* Pb4GeS5 (space group I4), -0.8% biaxial strain in the (001) plane: r2SCAN lattice constant a 9.218 Å, lattice parameter c 5.965 Å, density 6.957 g/cm3, ⟨d_NN⟩ 2.762 Å, shortest Pb nearest-neighbour distance 2.910 Å, first-shell Pb bond distance (max.) 3.049 Å
* cubic CuInIrTi (space group #216), (111) in-plane biaxial strain of +1.6%: LDA electronic DOS in a window of about ±0.2 eV centered on the Fermi energy 0.835 states/eV per atom, average band velocity magnitude at E_F 2.888 10⁵ m/s, E_strained − E_unstrained 5.981 meV/atom, average of the two in-plane principal stresses (tension taken as positive) 4.519 GPa
* tetragonal Ni2PtTi (space group #123), (001) in-plane biaxial strain of -3%: optB88-vdW average band velocity magnitude at E_F 3.098 10⁵ m/s
* tetragonal Hf2Ir (space group #140): r2SCAN calculated band gap 0.00 eV
* rhombohedral S, (0001) in-plane biaxial strain of +2.25%: r2SCAN+D3(BJ) calculated lowest direct bandgap 2.240 eV
* monoclinic CSe2Ti6 (space group #12): r2SCAN atomic volume 14.9 Å³/atom
* CaFe2Si2 (space group I4/mmm), -2% uniaxial strain along [001]: PBEsol+DMFT long-time d-shell moment in the paramagnet (maximum over sites) 0.483 Bohr magnetons, largest instantaneous d-shell magnetic moment 1.740 Bohr magnetons, quasiparticle mass enhancement factor m*/m_b 1.583
* tetragonal Au4Mg3Nb (space group #123), (001) in-plane biaxial strain of +2%: MS-PBEl atomic volume 17.5 Å³/atom
* rhombohedral BrPPbSr (space group #160): rev-vdW-DF2 formation enthalpy -1.23 eV/atom
* monoclinic As3SbSe6 (space group #11), uniaxial [100] strain of +0.8%: r2SCAN+D3(BJ) electron effective mass 0.24 m_0
* orthorhombic Ni5Si (space group #65), nonmagnetic calculation: PBEsol+SOC electronic DOS in a window of about ±0.4 eV centered on the Fermi energy 1.218 states/eV per atom
* trigonal Mg6S2SeTe3 (space group #157): HSE06 electron effective mass 0.24 m_0
* trigonal Pb2SrTe3 (space group #164), using the SrSn2Te3 cell parameters: HSE06 calculated lowest direct bandgap 1.663 eV, hole conductivity effective mass (directional harmonic mean) 0.229 m_0, polycrystalline shear modulus in the Voigt-Reuss-Hill approximation 25.57 GPa, Hill-averaged Young's modulus 64.96 GPa, c11 79.13 GPa, c12 23.27 GPa
* triclinic C3H6N8O6 (space group #2): LDA (remark: doubtful) hole conductivity effective mass (directional harmonic mean) 5.128 m_0
* cubic CrIr3 (space group #221): r2SCAN atomic volume 13.9 Å³/atom
* rhombohedral CdPb2SnTe4 (space group #160), ordering with R3m symmetry, 30% of pairs unlike: HSE06 (remark: doubtful: it includes the strain energy of another functional's geometry) energy relative to the ordered R-3m structure -1.221 meV/atom
* monoclinic Al2O4Sr (space group #4), (010) in-plane biaxial strain of -0.5%: HSE06 calculated band gap 5.99 eV; vs experimental value: unstrained Al2O4Sr (P21): optical gap = 6.5 eV (onset of fundamental absorption in VUV spectra)
* HfSnSSe3 (space group Cm): optPBE-vdW electronic DOS in a window of about ±0.2 eV centered on the Fermi energy 0.221 states/eV per atom
* trigonal Eu2H6Mn (space group #164): PBEsol bulk modulus B 65 GPa
* trigonal Cu2LaNaSb2 (space group #164): PET-OMAD-S (machine-learned potential) (remark: without LO-TO splitting) top zone-centre optical mode 193 cm^-1
* Pb4Bi4Se5Te5 (space group Pm), +0.8% biaxial strain in the (001) plane: r2SCAN calculated lowest direct bandgap 0.821 eV
* tetragonal GeO8SiSn2 (space group #119): PBEsol electron effective mass 0.22 m_0
* tetragonal Al3Ca2MgNi4 (space group #115), using the Ca2MgPt4Al3 cell parameters: TPSS calculated band gap 0.00 eV
* CrB-type BNb, +3% biaxial strain parallel to (010), zero out-of-plane strain: LDA electronic DOS in a window of about ±0.2 eV centered on the Fermi energy 0.248 states/eV per atom, average band velocity magnitude at E_F 5.412 10⁵ m/s
* orthorhombic FeGaZn (space group #47): LDA net magnetic moment μ 0.34 Bohr magnetons per atom
* monoclinic Ge3HfNb2Si3 (space group #5): HSE06 electronic DOS in a window of about ±0.2 eV centered on the Fermi energy 0.187 states/eV per atom
* monoclinic O7Si2Y2 (space group #11), (010) in-plane biaxial strain of +1%: r2SCAN first-shell O bond distance (max.) 1.684 Å, ε_⊥ (normal to the (010) plane) -0.811 %
* Ni2PdCuSn4 (space group P-3m1): r2SCAN bulk modulus B 115 GPa
* LiTiRhGe (space group F-43m), on the lattice of LiHfRhGe: PBEsol electron effective mass 0.85 m_0
* monoclinic AuGaOS (space group #14): HLE16 hole conductivity effective mass (directional harmonic mean) 4.539 m_0, optical transition energy (median) 6.703 eV
* trigonal Ag2BaMgO8Ta2 (space group #147): HSE06+BSE E_b (lowest direct exciton) 0.670 eV, refractive index at λ = 589 nm from the Bethe–Salpeter equation 2.081
* tetragonal CdMgS2 (space group #123): MACE-MPA-0 (machine-learned potential) polycrystalline shear modulus in the Voigt-Reuss-Hill approximation 37.34 GPa, Hill-averaged Young's modulus 96.34 GPa, c11 129.5 GPa, c12 50.46 GPa, c13 51.25 GPa, c33 122.7 GPa